ordered Cs0.5Na0.5O4I (R-3m, No. 166) was studied in SevenNet-l3i5+D3(BJ) (machine-learned potential), where its volume equals 18.6 A^3/atom.

Within DFT (PBE), Ba2TiSnO6 (Pmm2, No. 25) is found to have a volume of 14.0 A^3/atom.

Ni7Si4 (P-6m2, No. 187) ((0001)-plane biaxial strain: -1.5%) was studied in PET-OMat-S (machine-learned potential), where its volume equals 11.3 A^3/atom.

fcc Ga was studied in r²SCAN+D3(BJ), where its volume equals 17.5 A^3/atom. When Ga (Cmcm) is measured, the volume is 18.68 Å³/atom (257 K, diffraction).